HSE06 predicts that rhombohedral MgGe3Se4 (R3m) has a theoretical least direct gap of 0.52 eV.
HSE06 gives orthorhombic Ag3B5O9 (P2_12_12_1) a theoretical least direct gap of 3.32 eV, a density of 4.82 g/cm³ and an energy above competing phases of -6 meV/atom.
HSE06 gives rhombohedral CsRb3(SeH)2I2 (R3m) a theoretical least direct gap of 4.17 eV and a theoretical band gap with spin-orbit coupling of 4.00 eV.
HSE06 gives monoclinic NaBaMgGeN3 (C2/m) a theoretical least direct gap of 2.87 eV.
HSE06+D3 predicts that monoclinic PbSbSeSF (C2/m) has a theoretical least direct gap of 1.45 eV, a theoretical band gap with spin-orbit coupling of 1.24 eV, a density of 6.67 g/cm³ and an energy above competing phases of 32 meV/atom.
r2SCAN+rVV10 predicts that rhombohedral NaPbSnSbO6 (R3) has a theoretical least direct gap of 2.21 eV.
HSE06 predicts that ThMo6Se2S6 (R-3) has a theoretical least direct gap of 1.50 eV.
HSE06 gives TlHg2Cl5 (P21/m) a theoretical least direct gap of 4.02 eV and a theoretical band gap with spin-orbit coupling of 3.77 eV.
HSE06 predicts that cubic Mo4SiO8 (F-43m) has a theoretical least direct gap of 2.06 eV.
In experiments on Mn4Si7 (P-4c2), the smallest direct gap is 0.9 eV (film, optical absorption). HSE06 gives higher manganese silicide Mn4Si7 a theoretical least direct gap of 1.36 eV.
HSE06 gives orthorhombic GaVO4 (gallium vanadate) (Cmcm) a theoretical least direct gap of 4.84 eV and a theoretical band gap with spin-orbit coupling of 4.75 eV.
HSE06 predicts that tetragonal RbMoSbO6 (P4_1) has a theoretical least direct gap of 3.80 eV.